Simulation summary

[MS2] NaLiSc2S4 [P3m1], under biaxial strain of -4.5% in the (0001) plane: mean electron mass = 0.71 m_e
[LDA] Cd3ZnS4 [P-43m]: mean electron mass = 0.11 m_e
[LDA] Sn2SeTe [Pmn21], +1.6% [100] uniaxial strain (remark: doubtful): mean electron mass = 0.22 m_e
[TASK] beta-NaFeO2-type magnesium silicon nitride, +1.6% [001] uniaxial strain: mean electron mass = 0.37 m_e
[GLLB-SC] cadmium selenide (CdSe) [R-3m], constrained to the CdTe lattice: mean electron mass = 0.15 m_e; vs measured: unstrained CdSe (P63mc): electron mass = 0.13 m_e (mean value)
[HSE06+D3(BJ)] C8H7ClO2Ru [P-1] (remark: doubtful): mean electron mass = 3.15 m_e
[r2SCAN+rVV10] C9H5N [P-1], at 4 GPa (remark: doubtful): mean electron mass = 2.23 m_e
[rVV10] Ge2H12B2N2 [P21/c]: mean electron mass = 0.81 m_e
[r²SCAN] Al2SnTe [I-42d], constrained to the Al2SnSe lattice (remark: doubtful: two programs disagree under PBEsol): mean electron mass = 0.36 m_e
[GGA-PBEsol] hexagonal diamond Si [P63/mmc] (remark: doubtful: the gap is so narrow that the bands may be inverted): mean electron mass = 0.27 m_e; vs measured: Si (Fd-3m): electron mass = 0.26 mₑ (a conductivity mass)
[r2SCAN-L] CuInBr4 [I-4] (remark: doubtful: it relaxed to a cell whose proportions differ from the given one's by over 8%): mean electron mass = 0.42 m_e
[GGA-PBEsol] KTl2TaSe4 [I-42m], constrained to the RbTl2TaSe4 lattice: mean electron mass = 0.99 m_e
[GGA-PBEsol] cubic perovskite rubidium calcium hydride, under biaxial strain of +0.8% in the (001) plane (remark: doubtful): mean electron mass = 0.48 m_e
[TASK] InBiSe2 [R3m], +0.5% uniaxial strain along [1-100]: mean electron mass = 0.27 m_e
[r²SCAN] ZnPb2S2Se [C2]: mean electron mass = 0.35 m_e
[r2SCAN+rVV10] CoTeCl [C2/m] (remark: doubtful): mean electron mass = 0.71 m_e